First-principles data

crystal & symmetry & case & method & remark & volume [Å³ per atom] & experiment \\
\hline
rock salt CaTe & - & -3.6% biaxial strain in the (001) plane & PET-OMat-S (machine-learned potential) & - & 31 & unstrained CaTe (Fm-3m): volume = 31.93 Å³/atom (diffraction) \\
Pt2CuAl3 & P4/mmm & - & PBEsol & - & 14 & - \\
CoCu & P6_3/mmc & - & PBEsol & - & 11 & - \\
KNbS3 & Amm2 & - & SevenNet-0 (machine-learned potential) & doubtful: it relaxed to a cell whose proportions differ from the given one's by over 8% & 25 & - \\